First-principles data

Tl2CrSnBr6 in P-1, No. 2 / r²SCAN+U+rVV10 / V/N 31.8 A^3/atom
FeMoCl6 in P-31c, No. 163 / r²SCAN+U+rVV10 / V/N 23.8 A^3/atom
Y6Ru5Zn in Immm, No. 71 / DFT-r2SCAN / V/N 19.9 A^3/atom
Mg6InGa2 in Immm, No. 71 / DFT-r2SCAN / V/N 21.4 A^3/atom
SrGeI4 in C2/m / r²SCAN+rVV10 / V/N 40.5 A^3/atom
Ti3NiZn2 in P4/mmm, No. 123 / DFT-r2SCAN / V/N 14.8 A^3/atom
Y2RhPt3Al4 in P-4m2, No. 115 / DFT-r2SCAN / V/N 18.1 A^3/atom
ZrTa2Pd9 in I4/mmm, No. 139 / DFT-r2SCAN / V/N 15.5 A^3/atom
K3CaIr2O9 in P63/mmc / DFT-r2SCAN / V/N 14.9 A^3/atom
CuFeBr4 in I-4 / r²SCAN+U+rVV10 / V/N 27.8 A^3/atom
Cs3PmBi2Te6 in C2/m, No. 12 / r²SCAN+rVV10 / V/N 40.6 A^3/atom
TlTmSe2 in R-3m / r²SCAN+rVV10 / V/N 27.7 A^3/atom
La11Mg9Ag4 in Cmmm, No. 65 / DFT-r2SCAN / V/N 29.7 A^3/atom
Cs4Y3NpSe8 in R-3m, No. 166 / r²SCAN+rVV10 / V/N 32.5 A^3/atom
Mg2Ag3In in Cmmm, No. 65 / DFT-r2SCAN / V/N 18.5 A^3/atom
BiAlO3 in P4mm, No. 99 / DFT-r2SCAN / V/N 11.8 A^3/atom
Cs2InBi2 in C2/m, No. 12 / r²SCAN+rVV10 / V/N 42.5 A^3/atom
SrSnCl4 in I-4m2, No. 119 / r²SCAN+rVV10 / V/N 34.3 A^3/atom
K2SnS6O21 in P-3 / DFT-r2SCAN / V/N 15.2 A^3/atom
Fr3AuI6 in Immm, No. 71 / r²SCAN+rVV10 / V/N 48.4 A^3/atom
Hf3ZnN in C2/m, No. 12 / DFT-r2SCAN / V/N 16.5 A^3/atom
C12H4O2S5 in P-1, No. 2 / r²SCAN+rVV10 / V/N 12.7 A^3/atom [expt.: volume = 13.10 Å³/atom (100 K, diffraction)]
Sr2Mg4Ag3Zn in P-4m2, No. 115 / DFT-r2SCAN / V/N 24.9 A^3/atom
Tb2Hf2O5S2 in I4/mmm, No. 139 / DFT-r2SCAN / V/N 16.5 A^3/atom
ordered CuIn0.5Al0.5Se0.5S1.5 in P1, No. 1 / DFT-r2SCAN / V/N 20.5 A^3/atom
YCoF5 in C2/c / r²SCAN+U / V/N 14.7 A^3/atom
Rb4PbBr6 in R-3c / r²SCAN+rVV10 / V/N 37.4 A^3/atom [expt.: volume = 38.41 Å³/atom (diffraction)]
La4RuBi2 in I4/mmm / r²SCAN+rVV10 / V/N 33.6 A^3/atom
Cr2SnV3(PO4)6 in P1 / r²SCAN+U / V/N 12.2 A^3/atom
Tl2CeSb2Se6 in C2/m, No. 12 / r²SCAN+rVV10 / V/N 30.7 A^3/atom
CaMg14VO16 in Pmmm, No. 47 / r²SCAN+U / V/N 9.7 A^3/atom
Ca2Cu3ZnSn4 in P-4m2 / DFT-r2SCAN / V/N 21.4 A^3/atom